First-principles data

- Be1 Cd2 Se5 Zn2 (Imm2): DFT (PBEsol) (remark: without LO-TO splitting) highest zone-center phonon frequency 480 cm-1
- ZrAuAl (P63mc): DFT (PBEsol) resistivity times mean free path, ρλ (in the basal plane) 33.54 10⁻¹⁶ Ω m², resistivity times mean free path, ρλ (along c) 37.64 10⁻¹⁶ Ω m², Poisson's ratio (Hill average) 0.263, longitudinal speed of sound in a polycrystal 4.883 km/s, transverse speed of sound in a polycrystal 2.771 km/s, elastic Debye temperature 348.0 K
- Ni1 Pt1 (R-3m), +1% biaxial strain in the (11-20) plane, other dimensions held: DFT (r2SCAN) density of states within about 0.2 eV of the Fermi level 0.602 states/eV per atom, mean Fermi velocity 5.516 10⁵ m/s, spin polarisation near the Fermi level -39.63 %, largest spin moment on one atom 1.005 μB, energy relative to the unstrained cell 4.173 meV/atom, mean in-plane stress, positive in tension 4.829 GPa; vs measured: unstrained Ni0.5Pt0.5 (alloy, Fm-3m): ordered moment = 0.28 μB (for Ni, magnetic diffuse neutron scattering)
- Au1 Rb1 S1 Se1 (Pmc2_1): DFT (r2SCAN) volume 28.4 Å³/atom
- Ge1 S1 Sc4 Te6 (P-3m1): hybrid DFT (HSE06) computed band gap 0.58 eV
- Cu3 Ru1 (Cmmm): TPSS formation energy 0.17 eV/atom
- Ag3VO4 (silver orthovanadate) (Imm2): DFT (r2SCAN) formation energy -1.09 eV/atom
- Ge6 Ta2 Ti1 (C222): optPBE-vdW volume 16.5 Å³/atom
- Au5 Cr1 (Cmmm), on the lattice of WAu5: DFT (PBEsol) (remark: without LO-TO splitting) highest zone-center phonon frequency 192 cm-1
- Au2Cu (I4/mmm): EAM (force field) volume 15.3 Å³/atom
- Nb1 Re2 V1 (Fm-3m): OFR2 volume 14.9 Å³/atom
- Ag1 Ba1 Sn1 (P4/nmm): PET-OMat-S (machine-learned potential) bulk modulus 31 GPa
- Cu1 In2 Zn1 (P6_3/mmc): DFT (r2SCAN) volume 19.8 Å³/atom
- CdO (Fm-3m): r2SCAN+D3(BJ) volume 12.9 Å³/atom; vs measured: volume = 12.95 Å³/atom (diffraction)
- RbKCd2P2 (P-3m1): optB88-vdW (remark: doubtful: it includes the strain energy of another functional's geometry) formation energy -0.45 eV/atom
- Al1 Ca1 Ga1 Te4 (P4/nbm): MS1 (remark: doubtful) hole mass (harmonic mean over directions) 0.295 m_e
- Au1 Nb4 (Fmmm): hybrid DFT (HSE06) lowest optical phonon at the zone centre (negative if imaginary) 45.15 cm⁻¹
- F6 Ni1 Zr1 (Fm-3m), -1.5% biaxial strain in the (001) plane: DFT (r2SCAN) volume 15.6 Å³/atom
- YAgSi (P-62m): DFT (PBEsol) lattice constant a 6.945 Å, lattice constant c 4.156 Å, density 6.452 g/cm³, mean distance to the nearest neighbour 2.747 Å
- Ga1 Mg1 Pd1 Rh1 (F-43m): HSE12s lowest optical phonon at the zone centre (negative if imaginary) 154.2 cm⁻¹
- Co1 Hf2 N1 (Cmcm), -1.6% uniaxial strain along [010]: DFT (r2SCAN) longest distance from Co to its first shell of neighbours 2.835 Å, mean transverse strain 0.503 %
- Ag1 O1 S1 Y1 (R-3m): DFT (PBEsol) formation energy -2.01 eV/atom
- Al2 Ca2 Ga2 S1 Se7 (Pm): r2SCAN+rVV10 energy of mixing from CaGaAlS4 and CaGaAlSe4 in the Cmcm structure -0.376 meV/atom
- CoB (Pnma): WC density of states within about 0.2 eV of the Fermi level 0.208 states/eV per atom